DFT results

2H-MoTe2 (P63/mmc) was studied in rVV10, where its cell volume per atom equals 27 Å³/atom. In experiments on it, the volume is 24.96 Å³/atom (diffraction).
Within LDA, Pt4In (Imma, orthorhombic) (remark: doubtful: it includes the strain energy of another functional's geometry) is found to have a formation energy from the elements of -0.2 eV atom⁻¹.
TiRuO3 (R3c, rhombohedral) was studied in GW (G₀W₀@r²SCAN), where its computed bandgap energy equals 1.0 eV.
TiTaFePt (F-43m, cubic) was studied in LDA, where its total magnetic moment per atom equals 0.3 μB/atom.
Within HSE06, perovskite KNiF3 (Pm-3m) (+1.5% biaxial strain in the (001) plane) is found to have a total magnetic moment per atom of 0.0 μB/atom.
C2H8MnN2O4Te2 (P21/c, monoclinic) (P = 8 GPa) was studied in HSE06, where its largest atomic spin magnetic moment equals 4.546 μ_B.
Co4Au5 (I4/mmm, tetragonal) (AFM, alternating (001) planes) was studied in PBEsol+SOC, where its density of states within about 0.4 eV of the Fermi energy equals 1.389 states/eV per atom, its largest atomic spin magnetic moment equals 1.657 μ_B, its maximum absolute site-resolved orbital moment m_orb equals 0.077 μ_B and its E − E(FM start) equals 179.2 meV per Co atom.
Within LAK, B2 ruthenium aluminide is found to have a density of states within about 0.2 eV of the Fermi energy of 0.766 states/eV per atom and an average vF of 5.760 10⁵ m/s.
Within mBJ, Pb3ZrTiSnO9 (Cm) (-1.5% biaxial strain in the (010) plane, other dimensions held) (remark: doubtful) is found to have an electron effective mass of 2.07 m0.
Dy2CuGa (P4/mmm, tetragonal) (ε_[001] = -1.5%, uniaxial) was studied in PBEsol (remark: not the ground state), where its a-axis lattice constant equals 3.471 Å, its c equals 6.950 Å, its D_calc equals 9.087 g/cm³, its mean NN distance equals 2.989 Å, its shortest Cu–X distance (X in the first shell) equals 2.971 Å and its longest center-to-vertex distance in the Cu coordination polyhedron equals 2.971 Å.
TiCoPtAl (F-43m, cubic) (ε_[001] = -1.2%, uniaxial) was studied in PBEsol, where its μ_orb of the most magnetic element equals 0.032 μ_B, its strain energy equals 0.121 meV per atom and its σ (uniaxial, tension positive) equals -0.249 GPa.
Sc3Cu2Si4 (C2/m, monoclinic) was studied in MVS, where its density of states within about 0.2 eV of the Fermi energy equals 0.272 states/eV per atom.
CsNa2VO4 (I-42m, tetragonal) was studied in optB88-vdW, where its formation energy from the elements equals -2.5 eV atom⁻¹.
BeSb2 (P21/c) (at 5 GPa) was studied in HSE06, where its cell volume per atom equals 24 Å³/atom.
CuAl2-type AgIn2 ([110] axis strained by +1.5%, remaining dimensions unchanged) was studied in r2SCAN, where its density of states within about 0.2 eV of the Fermi energy equals 0.388 states/eV per atom, its strain energy equals 1.101 meV per atom and its σ (uniaxial, tension positive) equals 0.991 GPa.
orthorhombic lead chloride was studied in DSH, where its computed lowest direct band-gap energy E_dir equals 5.802 eV. Measurements on PbCl2 (Pnma) find a band gap of 4.86 eV (probably a direct gap, at an unstated temperature, from optical spectra, on microcrystals embedded in NaCl).